Q: What does r2SCAN give for CuCNH2S2 (P2_12_12_1, no. 19)?
A: The elastic stiffness C11 is 82.3 GPa, the elastic stiffness C12 is 18.7 GPa, the elastic stiffness C13 is 21.1 GPa, the elastic stiffness C22 is 36.4 GPa, the elastic stiffness C23 is 18.1 GPa and the elastic stiffness C33 is 59.4 GPa.

Q: What does r2SCAN give for GaAlO3 (R32, no. 155)?
A: The maximum phonon frequency is 812 cm-1, the highest zone-center longitudinal optical phonon frequency is 812 cm-1, the phonon band center is 442 cm-1, the first-moment Debye temperature is 848 K, the largest gap in the vibrational density of states (VDOS) is 0 cm-1 and the zero-point energy correction is 82.2 meV atom⁻¹.

Q: What does r²SCAN + SOC give for electron transport in chalcopyrite zinc tin nitride (I-42d, no. 122) (remark: The undoped crystal's own electrons and holes change the coefficient by 10 μV/K or more up to 10¹⁸ per cm³ at 600 K and up to 10¹⁸ at 900 K, and the second set's often at heavier doping and lower temperature too. Those values hang on the gap, and on giving electrons and holes the same relaxation time. r2SCAN usually makes a gap too narrow. HSE06 gives these bands a gap of 1.18 eV)?
A: The thermoelectric power (TEP) at 600 K with doping of 1e+18 per cubic centimetre is -220 μV/K and the thermoelectric power (TEP) at 600 K with doping of 1e+19 per cubic centimetre is -100 μV/K.

Task: estimate the r²SCAN + SOC result for BiMgO3 (Pnma) (remark: The undoped crystal's own electrons and holes change the coefficient by 10 μV/K or more up to 10²¹ per cm³ at 300 K, up to 10²¹ at 600 K and up to 10²¹ at 900 K, and the second set's often at heavier doping and lower temperature too. Those values hang on the overlap, and on giving electrons and holes the same relaxation time. r2SCAN can close a real gap. HSE06 gives these bands no gap).
Answer: σc/τ (undoped, 300 K) 10 ×10¹⁸ per Ω m s, σc/τ (undoped, 600 K) 18 ×10¹⁸ per Ω m s and σc/τ (undoped, 900 K) 23 ×10¹⁸ per Ω m s

Task: estimate the r2SCAN result for gallium orthovanadate (GaVO4) (Cmcm, no. 63).
Answer: mean on-site force constant Φii of Ga 239 N/m, mean on-site force constant Φii of V 794 N/m and mean on-site force constant Φii of O 265 N/m

Q: What does r²SCAN+rVV10 and r²SCAN give for BaSrMgSbP (Cmc2_1, no. 36) (remark: signs depend on the cell's orientation)?
A: The e15 is -0.02 C/m2, the e24 is 0.42 C/m2, the e31 is -0.19 C/m2, the e32 is 0.65 C/m2 and the e33 is -0.17 C/m2.

Task: estimate the r2SCAN result for strontium metaniobate (SrNb2O6) (P6_3/mcm, no. 193) (remark: has imaginary modes).
Answer: lowest phonon frequency ω_min (imaginary shown as negative) -102 cm-1 and maximum phonon frequency 749 cm-1

Task: estimate the HSE06 + SOC result for electron transport in huntite-type YSc3(BO3)4 (remark: The electrons are so heavy that they may hop rather than move in bands, which the calculation assumes).
Answer: thermoelectric power (TEP) at 600 K with doping of 1e+18 per cubic centimetre -818 μV/K, thermoelectric power (TEP) at 600 K with doping of 1e+19 per cubic centimetre -620 μV/K, thermoelectric power (TEP) at 600 K with doping of 1e+20 per cubic centimetre -421 μV/K and thermoelectric power (TEP) at 600 K with doping of 1e+21 per cubic centimetre -220 μV/K

When TlPbI3 (Cmcm) is measured, the band gap is 2.23 eV (powder, 295 K, diffuse reflectance) and the band gap is 2.25 eV (single crystal).
Task: estimate the r²SCAN+rVV10 result for thallium lead triiodide (TlPbI3) (Cmcm, no. 63).
Answer: calculated smallest direct band-gap energy Eg,dir 2.44 eV and calculated fundamental gap including spin–orbit effects 1.65 eV

Task: estimate the r2SCAN result for Ruddlesden–Popper NaPrTiO4.
Answer: maximum phonon frequency 916 cm-1, highest zone-center longitudinal optical phonon frequency 916 cm-1, phonon band center 319 cm-1, first-moment Debye temperature 612 K, largest gap in the vibrational density of states (VDOS) 32 cm-1 and zero-point energy correction 59.3 meV atom⁻¹

Q: What does r²SCAN+U and HSE06 give for NiFeTa4O12 (Cmmm, no. 65)?
A: The maximum polar-mode LO frequency ωLO is 875 cm-1.

Task: estimate the r²SCAN+rVV10 result for In3SbS2 (Pmn2_1, no. 31).
Answer: formation enthalpy -0.4 eV atom⁻¹